Measurements on TlAgTe2 (I-4m2) find a formation enthalpy of -62.1 kJ/mol (298 K, EMF). Calculations on tetragonal TlAgTe2 in I-4m2, no. 119 with BLYP yield an E_f of -0.05 eV/atom.
Measurements on BaZrS3 (Pnma) find a band gap of 1.85 eV (distorted perovskite, ceramic, optical measurement). Calculations on perovskite barium zirconium sulfide (r2SCAN+rVV10 optimized structure) with DD-RSH-CAM with spin-orbit coupling yield a calculated band gap of 1.94 eV.
Calculations on natalyite (NaVSi2O6) with r2SCAN+D3 yield an elastic tensor component C33 of 291 GPa, an elastic tensor component C44 of 69.1 GPa and an elastic tensor component C66 of 102 GPa.
In experiments on B4C (R-3m), the refractive index is 3.19 (at 18500 nm). Calculations on monoclinic boron carbide in Cm, no. 8 with DFT-r2SCAN (remark: of the electrons alone, at long wavelengths) yield a refractive index (RI) of 2.60 and an optical birefringence of 0.0398.
Experimentally, Ba2SmInSe5 (Cmc21) has a volume of 29.67 Å³/atom (153 K, diffraction). Calculations on orthorhombic Ba2SmInSe5 in Cmc21, no. 36 with revPBE+D3 yield a volume per atom of 29.3 Å3/atom.
Calculations on K2Hg3Sn2S8 in Aea2 with RPBE yield an E_f of -0.47 eV/atom.
When BiTeI (P-3m1) is measured, the band gap is 0.38 eV. Calculations on trigonal bismuth telluroiodide in P3m1, no. 156 with DFT-r2SCAN yield a calculated smallest direct gap of 1.65 eV.
In the lab, HoRh2 (Fd-3m) shows a volume of 17.06 Å³/atom (diffraction). Calculations on cubic HoRh2 in Fd-3m, no. 227 with HSE06+D3 yield a volume per atom of 16.4 Å3/atom.
Experimentally, SrGa2S4 (Fddd) has a band gap of 4.4 eV (orthorhombic). With G0W0@r2SCAN, plus r2SCAN's shift by spin-orbit coupling, we obtain for SrGa2S4 in Fddd (on the r2SCAN structure) a calculated band gap of 4.65 eV.
As measured, CaAlSiN3 (orthorhombic, Cmc21) has a band gap of 4.91 eV. With r2SCANh, we obtain for monoclinic CASN in Cc, no. 9 a calculated band gap of 4.59 eV.
In the lab, Fe3Si (Fm-3m) shows a saturation moment per atom of 1.15 μB (D0_3, polycrystal, 300 K, MPMS magnetometry). With DFT-r2SCAN, we obtain for cubic triiron silicide in Fm-3m, no. 225 a net magnetic moment μ of 1.64 μ_B/atom.
In experiments on NaF (Fm-3m), the bulk modulus is 46.5 GPa (rocksalt, 293 K). Calculations on villiaumite (sodium fluoride) with PET-MAD, Reuss's bound at 300 K, on a structure that the potential relaxed and DFT didn't yield a bulk elastic modulus of 46 GPa.